We ran vdW-DF3-opt2 on orthorhombic SnS in #40 and found that its mean atomic volume is 24.1 A^3/atom. Experiment gives SnS (Pnma) a volume of 24.31 Å³/atom (diffraction).